Computed values

La3MoN5 [I4/mcm] was studied in HSE, where its computed least direct gap equals 1.58 eV.

Th2MnSi2 [P4/mbm] was studied in r²SCAN, where its density equals 8.48 g/cm³, its energy above competing phases equals 90 meV/atom, its cohesive energy equals 5.46 eV/atom and its states at Fermi level equals 0.53 per eV per atom.

Na2ReCl6 [P-1] was studied in r²SCAN+rVV10, where its magnetic moment equals 0.00 μB per atom.

Within r²SCAN, 1T-HfSe2 [P-3m1] is found to have a density of 7.01 g/cm³ and a cohesive energy of 5.36 eV/atom. Measurements on it find a density of 7.46 g/cm³.

Cs2Sn2Se5 [C2] was studied in HSE, where its computed band gap equals 2.21 eV.

CsRhMo2Te6 [P-1] was studied in r²SCAN+rVV10, where its formation energy equals -0.49 eV per atom.

NiAs-type LaI was studied in r²SCAN, where its formation energy equals -1.26 eV per atom.

AgCrF3 [C2/c] was studied in r²SCAN+U, where its formation energy equals -2.06 eV per atom.

CsICl2 [Pnnm] was studied in HSE, where its computed least direct gap equals 3.56 eV.

Within r²SCAN, LiBiF6 [R-3] is found to have a density of 5.20 g/cm³, an energy above competing phases of -108 meV/atom and a cohesive energy of 3.50 eV/atom.

Within DD-RSH-CAM with spin-orbit coupling, BaPoTeO6 [P-6c2] is found to have a computed excess of the least direct gap over the band gap by DD-RSH-CAM of 0.19 eV.

Within r²SCAN+U, Co3Sb4O6F6 [R3] is found to have a volume of 14.4 Å³ per atom. As measured, Co3Sb4O6F6 (I-43m) has a volume of 14.38 Å³/atom (293 K, diffraction).